Calculated properties

Within PBEsol, zinc silicon nitride (space group R3m) (-1.5% biaxial strain in the (10-10) plane) is found to have a lattice constant c of 15.24 Å, a D_calc of 4.911 g/cm³, a nearest-neighbor distance averaged over all atoms of 1.771 Å, a shortest N–X distance (X in the first shell) of 1.652 Å, a longest N bond length in the first coordination shell of 2.053 Å and an out-of-plane strain ε⊥ for the (101̄0) orientation of 1.134 %.

Within PBE, NaCuO (space group I4/mmm) (+1.5% uniaxial strain along [100]) is found to have a lattice constant c of 4.735 Å, a D_calc of 3.599 g/cm³, a nearest-neighbor distance averaged over all atoms of 2.031 Å, a shortest O–X distance (X in the first shell) of 1.853 Å, a longest O bond length in the first coordination shell of 1.854 Å and a mean ε_trans of -0.446 %. Experiment gives unstrained NaCuO (I4/mmm) a = 8.861, c = 4.666 Å (diffraction).

Within PBEsol, Al3In (space group I4/mmm) (-1% biaxial strain in the (001) plane) (remark: doubtful: the k-mesh, or the interpolation on it, may be too coarse) is found to have a lattice constant c of 8.435 Å, a D_calc of 4.394 g/cm³, a nearest-neighbor distance averaged over all atoms of 2.962 Å, a shortest Al–X distance (X in the first shell) of 2.962 Å, a longest Al bond length in the first coordination shell of 2.972 Å and an out-of-plane strain ε⊥ for the (001) orientation of 1.284 %.

Within PBE, SrFeCO₂ (space group P4/mmm) (spins alternating (100) planes) is found to have a lattice constant c of 4.028 Å, a D_calc of 5.232 g/cm³ and a nearest-neighbor distance averaged over all atoms of 2.079 Å.

PbGe (space group P6₃/mmc) (at 4.5 GPa) was studied in PBE (remark: doubtful), where its lattice constant c equals 7.671 Å.

Within r²SCAN, tetragonal perovskite strontium stannate (-1.5% biaxial strain in the (100) plane) is found to have a lattice constant c of 8.117 Å, a D_calc of 6.461 g/cm³, a nearest-neighbor distance averaged over all atoms of 2.146 Å, a shortest Sn–X distance (X in the first shell) of 2.029 Å, a longest Sn bond length in the first coordination shell of 2.053 Å and an out-of-plane strain ε⊥ for the (100) orientation of 1.186 %. When unstrained SrSnO3 (perovskite, Pnma) is measured, the density is 6.434 g/cm³ (from unit-cell volume).

Cd2SnSiO6 (space group R3) (-1.2% biaxial strain in the (10-10) plane) was studied in PBEsol, where its lattice constant c equals 14.62 Å, its D_calc equals 6.741 g/cm³, its nearest-neighbor distance averaged over all atoms equals 1.913 Å, its shortest O–X distance (X in the first shell) equals 1.789 Å, its longest O bond length in the first coordination shell equals 2.188 Å and its out-of-plane strain ε⊥ for the (101̄0) orientation equals 1.029 %.

Within r2SCAN+D3(BJ), water (space group P4₂nm) (+2.4% uniaxial strain along [001]) is found to have a lattice constant c of 3.233 Å, a D_calc of 1.680 g/cm³, a nearest-neighbor distance averaged over all atoms of 0.984 Å, a shortest H–X distance (X in the first shell) of 0.984 Å, a longest H bond length in the first coordination shell of 0.984 Å and a mean ε_trans of -0.921 %. Measurements on unstrained H2O (ice, P63/mmc) find a density of 0.93 g/cm³.

Within r²SCAN, Ta₅W₂C₇ (space group R3̄m) (-1% uniaxial strain along [1-100]) is found to have a lattice constant c of 53.89 Å, a D_calc of 14.83 g/cm³, a nearest-neighbor distance averaged over all atoms of 2.196 Å, a shortest C–X distance (X in the first shell) of 2.155 Å, a longest C bond length in the first coordination shell of 2.241 Å and a mean ε_trans of 0.278 %.

Within PBEsol, Sn3SSeTe (space group I4mm) (-1% biaxial strain in the (100) plane) is found to have a lattice constant c of 17.96 Å, a D_calc of 6.096 g/cm³, a nearest-neighbor distance averaged over all atoms of 2.841 Å, a shortest Se–X distance (X in the first shell) of 2.833 Å, a longest Se bond length in the first coordination shell of 3.253 Å and an out-of-plane strain ε⊥ for the (100) orientation of 0.764 %.

Fe₄Co₃Pt (space group P4/mmm) (+1% biaxial strain in the (100) plane) was studied in PBE, where its lattice constant c equals 2.909 Å, its D_calc equals 10.09 g/cm³, its nearest-neighbor distance averaged over all atoms equals 2.472 Å, its shortest Pt–X distance (X in the first shell) equals 2.605 Å, its longest Pt bond length in the first coordination shell equals 2.939 Å and its out-of-plane strain ε⊥ for the (100) orientation equals -1.488 %.

Within PBE, Ga₃N₂As (space group I4̄m2) (-4.5% biaxial strain in the (100) plane) is found to have a lattice constant c of 14.09 Å, a D_calc of 6.038 g/cm³, a nearest-neighbor distance averaged over all atoms of 2.046 Å, a shortest Ga–X distance (X in the first shell) of 1.957 Å, a longest Ga bond length in the first coordination shell of 2.044 Å and an out-of-plane strain ε⊥ for the (100) orientation of 3.732 %.

HfV2H4 (space group I41/a) (+1% biaxial strain in the (100) plane) was studied in PBE, where its lattice constant c equals 7.910 Å, its D_calc equals 8.145 g/cm³, its nearest-neighbor distance averaged over all atoms equals 1.837 Å, its shortest Hf–X distance (X in the first shell) equals 2.040 Å, its longest Hf bond length in the first coordination shell equals 2.050 Å and its out-of-plane strain ε⊥ for the (100) orientation equals -1.025 %.

Hf₂GeSiO₈ (space group I4̄) (+1.5% biaxial strain in the (110) plane) was studied in PBE, where its lattice constant c equals 10.72 Å, its D_calc equals 7.786 g/cm³, its nearest-neighbor distance averaged over all atoms equals 1.799 Å, its shortest Ge–X distance (X in the first shell) equals 1.790 Å, its longest Ge bond length in the first coordination shell equals 1.797 Å and its out-of-plane strain ε⊥ for the (110) orientation equals -1.111 %.

NbNiAl₂ (space group I4̄m2) (-1% uniaxial strain along [100]) was studied in PBE, where its lattice constant c equals 8.217 Å, its D_calc equals 5.758 g/cm³, its nearest-neighbor distance averaged over all atoms equals 2.686 Å, its shortest Ni–X distance (X in the first shell) equals 2.686 Å, its longest Ni bond length in the first coordination shell equals 2.823 Å and its mean ε_trans equals 0.465 %.

Within PBE, zinc germanium nitride (space group P3m1) (+0.8% biaxial strain in the (10-10) plane) is found to have a lattice constant c of 5.402 Å, a D_calc of 5.690 g/cm³, a nearest-neighbor distance averaged over all atoms of 1.896 Å, a shortest Zn–X distance (X in the first shell) of 1.991 Å, a longest Zn bond length in the first coordination shell of 2.139 Å and an out-of-plane strain ε⊥ for the (101̄0) orientation of -0.565 %.

Within PBEsol, MgZnO2 (space group P4/mmm) (-1.5% uniaxial strain along [100]) is found to have a lattice constant c of 4.262 Å, a D_calc of 5.323 g/cm³, a nearest-neighbor distance averaged over all atoms of 2.111 Å, a shortest Mg–X distance (X in the first shell) of 2.111 Å, a longest Mg bond length in the first coordination shell of 2.131 Å and a mean ε_trans of 0.386 %.

Ti5Al2C3 (space group R-3m) (-1% biaxial strain in the (10-10) plane) was studied in PBEsol, where its lattice constant c equals 47.73 Å, its D_calc equals 4.304 g/cm³, its nearest-neighbor distance averaged over all atoms equals 2.228 Å, its shortest C–X distance (X in the first shell) equals 2.048 Å, its longest C bond length in the first coordination shell equals 2.177 Å and its out-of-plane strain ε⊥ for the (101̄0) orientation equals 0.440 %. When unstrained Ti5Al2C3 (R-3m) is measured, a = 3.064, c = 48.23 Å (powder, X-ray diffraction).

Within PBE+D3(BJ), tetradymite-type Sb₂SeTe₂ (space group R3̄m) (-1.5% uniaxial strain along [11-20]) is found to have a lattice constant c of 29.49 Å, a D_calc of 6.499 g/cm³, a nearest-neighbor distance averaged over all atoms of 2.979 Å, a shortest Te–X distance (X in the first shell) of 2.977 Å, a longest Te bond length in the first coordination shell of 2.986 Å and a mean ε_trans of 0.488 %. Experiment gives unstrained Sb2SeTe2 (R-3m) a = 4.188, c = 29.937 Å (302 K, diffraction).

Within PBE+D3(BJ), orthorhombic vanadium pentoxide (space group Pmmn) (at 1 GPa) (remark: doubtful) is found to have a lattice constant c of 4.263 Å. In the lab, V2O5 (Pmmn) shows a = 3.545, b = 11.498, c = 4.345 Å (diffraction, on the paper's own axes).

Within PBE, scheelite hafnium germanate (+2.25% uniaxial strain along [110]) is found to have a lattice constant c of 10.58 Å, a D_calc of 8.136 g/cm³, a nearest-neighbor distance averaged over all atoms of 1.856 Å, a shortest Hf–X distance (X in the first shell) of 2.134 Å, a longest Hf bond length in the first coordination shell of 2.278 Å and a mean ε_trans of -0.753 %. Measurements on unstrained HfGeO4 (I41/a) find a = 4.862, c = 10.497 Å (diffraction).

Within PBEsol, TaNb₂N₃ (space group P6̄m2) (-2% uniaxial strain along [11-20]) is found to have a lattice constant c of 8.609 Å, a D_calc of 10.75 g/cm³, a nearest-neighbor distance averaged over all atoms of 2.201 Å, a shortest Ta–X distance (X in the first shell) of 2.200 Å, a longest Ta bond length in the first coordination shell of 2.219 Å and a mean ε_trans of 0.436 %.

Within PBEsol, CdAlGaS₄ (space group I4̄) (-3% biaxial strain in the (110) plane) is found to have a lattice constant c of 9.853 Å, a D_calc of 3.745 g/cm³, a nearest-neighbor distance averaged over all atoms of 2.294 Å and an out-of-plane strain ε⊥ for the (110) orientation of 2.255 %.

wurtzite InSb (space group P63mc) (+0.8% uniaxial strain along [1-100]) was studied in PBE, where its lattice constant c equals 7.661 Å, its D_calc equals 5.425 g/cm³, its nearest-neighbor distance averaged over all atoms equals 2.862 Å, its shortest Sb–X distance (X in the first shell) equals 2.862 Å, its longest Sb bond length in the first coordination shell equals 2.870 Å and its mean ε_trans equals -0.217 %. When InSb (P63mc) is measured, a = 4.571, c = 7.522 Å (nanostructure, X-ray diffraction). When unstrained InSb (cubic, F-43m) is measured, the density is 5.78 g/cm³.

Mn₂Ni₄InGa (space group R3̄m) (-2.4% uniaxial strain along [1-100]) was studied in PBEsol, where its lattice constant c equals 20.43 Å, its D_calc equals 8.870 g/cm³, its nearest-neighbor distance averaged over all atoms equals 2.451 Å, its shortest Mn–X distance (X in the first shell) equals 2.452 Å, its longest Mn bond length in the first coordination shell equals 2.977 Å and its mean ε_trans equals 1.010 %.

SnBi (space group I4̄m2) (+2.4% biaxial strain in the (100) plane) was studied in PBEsol, where its lattice constant c equals 3.314 Å, its D_calc equals 9.018 g/cm³, its nearest-neighbor distance averaged over all atoms equals 3.144 Å, its shortest Bi–X distance (X in the first shell) equals 3.144 Å, its longest Bi bond length in the first coordination shell equals 3.314 Å and its out-of-plane strain ε⊥ for the (100) orientation equals -3.997 %.

Within PBEsol, Ba₃ZrTi₂O₉ (space group P4/mmm) (-3% biaxial strain in the (100) plane) is found to have a lattice constant c of 11.71 Å, a D_calc of 6.467 g/cm³, a nearest-neighbor distance averaged over all atoms of 2.114 Å, a shortest Ba–X distance (X in the first shell) of 2.728 Å, a longest Ba bond length in the first coordination shell of 2.916 Å and an out-of-plane strain ε⊥ for the (100) orientation of 2.011 %.

Within PBEsol, HfNbTi₂O₈ (space group P422) (-1.6% biaxial strain in the (100) plane) is found to have a lattice constant c of 4.761 Å.

Within PBEsol, CuAlGeSe₄ (space group I4̄) (+1% biaxial strain in the (100) plane) is found to have a lattice constant c of 10.76 Å, a D_calc of 4.953 g/cm³, a nearest-neighbor distance averaged over all atoms of 2.407 Å, a shortest Ge–X distance (X in the first shell) of 2.402 Å, a longest Ge bond length in the first coordination shell of 2.405 Å and an out-of-plane strain ε⊥ for the (100) orientation of -0.994 %. In experiments on unstrained CuAlGeSe4 (I-4), a = 5.565, c = 10.682 Å (295 K, powder X-ray diffraction). In experiments on unstrained CuAlGeSe4 (tetragonal), the density is 4.76 g/cm³ (X-ray density).

Within PBEsol, Ti₃Nb₂Al₃ (space group P6₃/mcm) (+0.75% biaxial strain in the (10-10) plane) is found to have a lattice constant c of 5.204 Å, a D_calc of 4.994 g/cm³, a nearest-neighbor distance averaged over all atoms of 2.650 Å, a shortest Ti–X distance (X in the first shell) of 2.659 Å, a longest Ti bond length in the first coordination shell of 3.333 Å and an out-of-plane strain ε⊥ for the (101̄0) orientation of -0.827 %.

NaTi2CAs (space group P4mm) (-3.6% uniaxial strain along [100]) was studied in PBEsol, where its lattice constant c equals 5.908 Å, its D_calc equals 3.619 g/cm³, its nearest-neighbor distance averaged over all atoms equals 2.239 Å, its shortest C–X distance (X in the first shell) equals 2.035 Å, its longest C bond length in the first coordination shell equals 2.103 Å and its mean ε_trans equals 1.423 %.

CoNiSi₄ (space group P4/mmm) (-0.75% uniaxial strain along [100]) was studied in PBE, where its lattice constant c equals 5.392 Å, its D_calc equals 4.913 g/cm³, its nearest-neighbor distance averaged over all atoms equals 2.319 Å, its shortest Si–X distance (X in the first shell) equals 2.312 Å, its longest Si bond length in the first coordination shell equals 2.752 Å and its mean ε_trans equals 0.223 %.